Simulation summary

At the DFT-PBEsol level, Mg2Be2STe3 (P-4m2) shows an atomic volume of 24.8 Å^3/atom.
According to MACE-MPA-0 (machine-learned potential), LuY2ScO6 (P3m1) has a formation energy of -3.64 eV/atom.
According to CAM-B3LYP, anatase-type ZrO2 (+1.2% biaxial strain in the (110) plane) has a theoretical E_g of 8.81 eV. As measured, unstrained ZrO2 (phase not stated) has a band gap of 5.8 eV (indirect).
According to HSE12, NiCoLaP2 (I-4m2) (+2% biaxial strain in the (001) plane, other dimensions held) (remark: doubtful: it relaxed to a cell whose proportions differ from the given one's by over 8%) has a DOS near E_F (about ±0.2 eV) of 0.301 states/eV per atom, a spin polarisation of the electronic states near the Fermi level of -1.01 %, a largest atomic spin magnetic moment of 1.906 Bohr magnetons, a strain energy per atom of 10.87 meV per atom and a ⟨σ_∥⟩ (tension positive) of 5.129 GPa.
According to DFT-PBEsol, Eu2FeH6 (Fm-3m) (+1% biaxial strain in the (001) plane) has a lowest zone-centre optic mode frequency (negative when imaginary) of 105.9 cm⁻¹.
According to GFN1-xTB (tight binding), Ti2N (P-3m1) (+2.4% shear strain between [11-20] and [1-100]) has a lowest zone-centre optic mode frequency (negative when imaginary) of 172.4 cm⁻¹.
At the DFT-r2SCAN level, Zn2CuLa (R3m) (on the lattice of LaPtZn2) shows a mean nearest-neighbour (NN) spacing of 2.687 Å and an average distance from the Cu site to its 10 nearest neighbors of 2.867 Å.
According to DFT-r2SCAN, In3AlAs4 (Pmm2) has a unit-cell edge length a of 4.239 Å, a b of 8.487 Å, a unit-cell edge length c of 5.988 Å, a density of 5.173 g cm⁻³ and a mean nearest-neighbour (NN) spacing of 2.550 Å.
According to DFT-HSE06, AgNaCu2Se2 (P-3m1) (remark: doubtful) has a theoretical E_g of 0.54 eV.
At the DFT-r2SCAN level, cubic ZrMnF6 (Fm-3m) (-1% biaxial strain in the (001) plane) shows an atomic volume of 17.2 Å^3/atom.
At the DFT-PBEsol level, ZrS (P4/nmm) (+1% biaxial strain in the (001) plane) shows a DOS near E_F (about ±0.2 eV) of 0.654 states/eV per atom, a strain energy per atom of 3.540 meV per atom and a ⟨σ_∥⟩ (tension positive) of 3.165 GPa.
At the DFT-r2SCAN level, Co2C (Pnnm) (-1.5% biaxial strain in the (001) plane) shows an atomic volume of 8.7 Å^3/atom. Experiment gives unstrained Co2C (Pnnm) a volume of 9.38 Å³/atom (diffraction).